Computed values

## AlLaO3 in Pm-3m, keeping the LaGaO3 lattice
PBEsol+SOC results
theoretical Eg^dir: 3.408 eV
expt.: unstrained AlLaO3 (R-3c): band gap = 5.6 eV (single crystal, optical measurement)

## Ni8CuRhAl10 in I4/mmm, +3% biaxial strain in the (001) plane
PBEsol results
mean density of states in a window of roughly ±0.4 eV centred on EF: 0.423 states/eV per atom
ΔE vs. the undeformed cell: 10.86 meV/atom
average in-plane normal stress (+ tensile, − compressive): 4.946 GPa